Computed values

In₅AlP₄Sb₂ [Cm, monoclinic], +1% [010] uniaxial strain / optPBE-vdW / cell volume per atom 29.1 Å³ per atom
rubidium samarium oxide RbSmO₂ [R3̄m, rhombohedral] / BEEF-vdW / total magnetic moment per atom 1.25 μ_B/atom
Cd2Al3GaTe8 [C2] / r2SCAN meta-GGA / cell volume per atom 33.0 Å³ per atom
MnNi₆Hg intermetallic [P6̄m2, hexagonal] / PET-OMat-S (machine-learned potential) / cell volume per atom 12.3 Å³ per atom
FeRhAg intermetallic [P4/nmm, tetragonal] / PBEsol+DMFT (remark: not the ground state) / largest paramagnetic-state d-shell local moment at long times 2.437 Bohr magnetons / maximum short-time (τ = 0) d-shell moment 2.719 Bohr magnetons
Ni4Cu5 [I4/mmm] / DFT (PBEsol) / wavenumber of the lowest-lying optical phonon at the Brillouin zone centre (negative if imaginary) 164.9 1/cm
Zn₄S₃Te [Pm, monoclinic] / PET-OMat-S (machine-learned potential) / wavenumber of the lowest-lying optical phonon at the Brillouin zone centre (negative if imaginary) 45.51 1/cm
La2Sb [I4/mmm] / r2SCAN meta-GGA / a 4.655 Å / length of lattice vector c 18.30 Å / crystallographic density D_x 6.696 g/cc / avg. NN distance r_NN 3.327 Å / minimum first-shell coordination distance d_min of Sb 3.345 Å / maximum first-shell bond length around antimony 3.436 Å [measured: a = 4.629, c = 18.098 Å (diffraction), density = 6.87 g/cm³ (298 K, X-ray density)]
B3P2As [Pmm2] / SCAN0 / calculated band gap 2.67 eV
Zr₄SnC₂Sb [P6̄m2, hexagonal] / PET-OMat-S (machine-learned potential) / cell volume per atom 18.1 Å³ per atom
Fe6In2SnSb [P-6m2], on the lattice of Pd6In2SnSb / DFT (PBEsol) / density of electronic states g(E) within roughly 0.2 eV on either side of the Fermi level 0.868 states/eV per atom / spin polarisation near the Fermi level -52.65 % / largest single-site spin moment (m_max) 2.649 Bohr magnetons
C₁₀H₈BrN₃O₂ [P2₁/m, monoclinic] / HSE06+D3(BJ) (remark: doubtful) / effective mass of electrons 8.10 m₀
potassium tantalum niobium oxide K₂TaNbO₆ [Cm, monoclinic] / GW (G₀W₀@r²SCAN) / calculated E_g^dir 3.789 eV
Pt₂Ni₃Al₅ intermetallic [C2/m, monoclinic] / DFT-LDA / density of electronic states g(E) within roughly 0.2 eV on either side of the Fermi level 0.381 states/eV per atom
CdMg4S2Se3 [Imm2] / r²SCAN0 / calculated E_g^dir 4.161 eV
LuPt₂Al₂ intermetallic [P4/nmm, tetragonal] / MS-B86bl (remark: doubtful) / density of electronic states g(E) within roughly 0.2 eV on either side of the Fermi level 0.437 states/eV per atom